LDA gives Al$_2$AsP in P$\bar{4}$m2 a formation energy of -0.5 eV per atom.

PBE+D3(BJ) gives PtSnS$_4$ in P3m1 a static dielectric constant of 15.

When FeLiRb2F6 (R-3m) is measured, a = 5.88, c = 28.79 Å (12L elpasolite, Cs2NaCrF6 type). PBE+U gives FeLiRb$_2$F$_6$ in R$\bar{3}$m a lattice constant a of 5.984 Å and a lattice constant c of 29.21 Å.

PET-OMAD-S (machine-learned potential) predicts that WNb$_2$TaGe$_4$ in R3m has a lowest optical phonon at the zone centre (negative if imaginary) of 64.86 cm⁻¹.

PBEsol predicts that Al$_{12}$CuRu in Amm2 (at 5 GPa) has a volume of 15 Å³ per atom.

PBE+SOC predicts that NiVSi in F$\bar{4}$3m has a density of states within about 0.2 eV of the Fermi level of 1.340 states/eV per atom, a mean Fermi velocity of 1.334 10⁵ m/s and a largest spin moment on one atom of 0.738 μB.

In the lab, unstrained SiO2 (P6222) shows a volume of 13.23 Å³/atom (diffraction). PET-OMAD-S (machine-learned potential) gives beta-quartz silicon dioxide (uniaxial strain ∥ [1$\bar{1}$00]: -4.5%) a volume of 14 Å³ per atom.

PET-OMat-S (machine-learned potential) predicts that NbZr$_2$HfO$_8$ in P$\bar{4}$m2 has a shear modulus (Hill average) of 50.48 GPa, a Young's modulus (Hill average) of 137.5 GPa, an elastic constant C11 of 344.9 GPa, an elastic constant C12 of 207.1 GPa, an elastic constant C13 of 54.48 GPa and an elastic constant C33 of 249.5 GPa.